In experiments on Y2NiMnO6 (P21/c), the ordered moment is 3.12 μB (for Mn, 10 K, neutron powder diffraction) and the saturation moment per atom is 0.497 μB (polycrystal, 5 K, magnetization up to 5 T). r2SCAN+U predicts that Y2NiMnO6 (yttrium nickel manganese oxide) (space group P21/c) has a site magnetic moment (max.) of 2.71 Bohr magnetons, a magnetisation μ0M of 0.54 T and an energy advantage of parallel spin alignment over the best alternative arrangement of 13 meV per magnetic atom.
r²SCAN gives CuTiS2 (copper titanium sulfide) (space group R3m) (remark: the magnetic order is undecided) a site magnetic moment (max.) of 0.16 Bohr magnetons, a magnetisation μ0M of 0.04 T, an absolute value of the spin polarization at EF of 20 % and an energy advantage of parallel spin alignment over the best alternative arrangement of -1 meV per magnetic atom.
r2SCAN+U gives Ca7Cu16NiO32 (calcium copper nickel oxide) (space group P2) (remark: the magnetic order is undecided) a site magnetic moment (max.) of 1.69 Bohr magnetons, a magnetisation μ0M of 0.04 T and an energy advantage of parallel spin alignment over the best alternative arrangement of -1 meV per magnetic atom.
r²SCAN gives MnIrGa2 intermetallic (space group I4/mmm) a site magnetic moment (max.) of 3.65 Bohr magnetons, a magnetisation μ0M of 0.00 T, an absolute value of the spin polarization at EF of 0.00 % and an energy advantage of parallel spin alignment over the best alternative arrangement of -207 meV per magnetic atom.
r2SCAN+U predicts that Pb2ZnNi3O6 (lead zinc nickel oxide) (space group P4/nmm) has a site magnetic moment (max.) of 1.66 Bohr magnetons, a magnetisation μ0M of 0.00 T and an energy advantage of parallel spin alignment over the best alternative arrangement of -88.4 meV per magnetic atom.
r²SCAN predicts that LuNi5 intermetallic (space group P6/mmm) has a site magnetic moment (max.) of 0.52 Bohr magnetons, a magnetisation μ0M of 0.29 T, an absolute value of the spin polarization at EF of 52 % and an energy advantage of parallel spin alignment over the best alternative arrangement of 26 meV per magnetic atom.
r²SCAN predicts that Co2IrPd6Pt intermetallic (space group P4/nmm) has a site magnetic moment (max.) of 2.26 Bohr magnetons, a magnetisation μ0M of 0.00 T, an absolute value of the spin polarization at EF of 0.00 % and an energy advantage of parallel spin alignment over the best alternative arrangement of -12 meV per magnetic atom.
r²SCAN predicts that BaMn2Co4As4 (space group I4/mmm) has a site magnetic moment (max.) of 3.81 Bohr magnetons, a magnetisation μ0M of 0.00 T, an absolute value of the spin polarization at EF of 0.00 % and an energy advantage of parallel spin alignment over the best alternative arrangement of -83 meV per magnetic atom.
r²SCAN gives KFe12Sn6 (space group P-31m) a site magnetic moment (max.) of 2.73 Bohr magnetons, a magnetisation μ0M of 1.05 T, an absolute value of the spin polarization at EF of 41 % and an energy advantage of parallel spin alignment over the best alternative arrangement of 15 meV per magnetic atom.
HSE06+D3 predicts that BiCuF8 (space group P21/c) has a site magnetic moment (max.) of 1.29 Bohr magnetons, a magnetisation μ0M of 0.00 T and an energy advantage of parallel spin alignment over the best alternative arrangement of -103 meV per magnetic atom.
r2SCAN+U gives Ni3MnO6 (nickel manganese oxide) (space group R3) a site magnetic moment (max.) of 2.54 Bohr magnetons, a magnetisation μ0M of 0.13 T and an energy advantage of parallel spin alignment over the best alternative arrangement of -27.9 meV per magnetic atom.
r²SCAN predicts that HfTi2Os intermetallic (space group Fm-3m) has a site magnetic moment (max.) of 0.69 Bohr magnetons, a magnetisation μ0M of 0.42 T, an absolute value of the spin polarization at EF of 12 % and an energy advantage of parallel spin alignment over the best alternative arrangement of 9 meV per magnetic atom.